- TlInTe5 in C2: PBEsol modulus of rigidity (Hill average) 14.06 GPa, Hill Young's modulus EH 33.91 GPa, largest normal-mode wavenumber at the simulation cell's Brillouin-zone center 180.3 1/cm, energy relative to the I-4 ordering with 100% unlike pairs -1.249 meV/atom
- monoclinic Ti6CN5 in C2/m, No. 12, +2.25% (100) biaxial strain: LAK DOS near EF (about ±0.4 eV) 0.359 states/eV per atom
- monoclinic CoNiGeS4 in Cm, No. 8: PBE DOS near EF (about ±0.2 eV) 0.458 states/eV per atom
- orthorhombic ordered Sn0.25Si0.75O2 in Pmmm, No. 47, -1% (001) biaxial strain: CHGNet 0.3.0 (machine-learned potential) average volume per atom 9.0 Å3/atom
- rhombohedral PtTe in R-3m, No. 166, -1.2% (10-10) biaxial strain: r2SCAN+D3(BJ) average volume per atom 22.5 Å3/atom; vs experiment: unstrained PtTe (R-3m): volume = 22.65 Å³/atom (diffraction)
- B2 MnAu in Pm-3m, No. 221, -1.5% (111) biaxial strain: PBEsol magnetization M 0.00 μB per atom
- rhombohedral PtBiSb in R3, No. 146, -1% (0001) biaxial strain: r2SCAN DOS near EF (about ±0.4 eV) 0.232 states/eV per atom, E(ε) − E(0) 2.275 meV/atom, average of the two in-plane principal stresses (tension taken as positive) -1.597 GPa
- LiBiF6 in R-3: GW (G₀W₀@PBE) calculated Eg 6.19 eV
- Pt: PBE DOS near EF (about ±0.2 eV) 1.885 states/eV per atom, average electron speed at the Fermi level 4.084 10⁵ m/s, modulus of rigidity (Hill average) 55.12 GPa, Hill Young's modulus EH 153.8 GPa, stiffness matrix element C11 302.2 GPa, stiffness matrix element C12 217.3 GPa; vs experiment: shear modulus = 64 GPa (fcc), Young's modulus = 173 GPa (fcc, 293 K), C11 = 347 GPa (fcc), C12 = 250.7 GPa (cubic, single crystal)
- cubic ordered In0.75Ga0.25P in P-43m, No. 215: LDA average volume per atom 23.4 Å3/atom
- WSeTe in P-3m1, +2% biaxial strain in the (0001) plane: r2SCAN+D3(BJ) lowest zone-center optical phonon frequency (negative if imaginary) 21.71 1/cm
- In8PAs7 in Pm: PBE average volume per atom 29.2 Å3/atom